Simulation summary

DFT-PBEsol gives cubic GeTiO3 an enthalpy of formation of -2.05 eV atom⁻¹.
r²SCAN+D3(BJ) predicts that Ga7AlTeSe7 (P3m1) has a calculated energy gap of 1.10 eV.
DFT-HSE06 gives Rb3TaSe4 (#217) a unit-cell edge length a of 8.410 Å, a mass density of 4.206 g/cm³ and a mean NN distance of 2.789 Å.
PET-MAD-S 1.6 (machine-learned potential) gives Li3ClI2 (#44) a modulus of rigidity (Hill average) of 5.86 GPa, a modulus of elasticity (Hill average) of 15.93 GPa, a ν_H of 0.359, an isotropic aggregate V_P of 2.951 km/s, a transverse acoustic velocity v_T in polycrystalline form of 1.384 km/s and a θ_D from elastic constants of 152.7 K.
DFT-r2SCAN gives Zr2AgAuHg4 (Amm2) a volume per atom of 20.3 Å^3/atom.
DFT-PBEsol gives K3AuGe4 (#59) a volume per atom of 29.6 Å^3/atom. Experiment gives it a volume of 30.13 Å³/atom (diffraction).
DFT-HSE06 gives Cu3Ag3Sn2Bi2 (#6) a calculated energy gap of 0.00 eV.
DFT-HSE06 predicts that La2Co2SiGeP2 (#11) (NM calculation) has a density of electronic states g(E) within roughly 0.4 eV on either side of the Fermi level of 0.299 states/eV per atom.
DFT (LDA) gives Sr2ZrO2Te2 (I4/mmm) (remark: without LO-TO splitting) a highest optical phonon frequency at Γ of 398 1/cm.
GAM gives titanium monoselenide (#62) a reflectance at 589 nm of 46.74 %, an optical constant n at 589 nm of 2.952, an optical extinction coefficient at a wavelength of 589 nm of 2.560, an optical constant n at 193 nm of 1.396 and an optical extinction coefficient at a wavelength of 193 nm of 2.264.
rev-vdW-DF2 predicts that cadmium selenide (#166) (with the lattice vectors of CdTe) has an effective mass of electrons of 0.08 m₀. Experimentally, unstrained CdSe (P63mc) has an electron mass of 0.13 m_e (mean value).
DFT (LDA) gives RbZn4As3 (#123) ((001) plane strained biaxially by +1%) a volume per atom of 20.9 Å^3/atom. As measured, unstrained RbZn4As3 (P4/mmm) has a volume of 22.52 Å³/atom (200 K, diffraction).
DFT-PBEsol gives Ca2Au5Al2 (#123) ((100) plane strained biaxially by -0.5%) a volume per atom of 19.7 Å^3/atom.
DFT-r2SCAN predicts that Cd2Hg2SSe3 (#156) has a compression modulus of 53 GPa.
DFT-r2SCAN gives Ga5Al3PSb7 (#25) an enthalpy of formation of -0.26 eV atom⁻¹.
HSE12 gives C3H9ISn (#11) a calculated energy gap of 4.98 eV.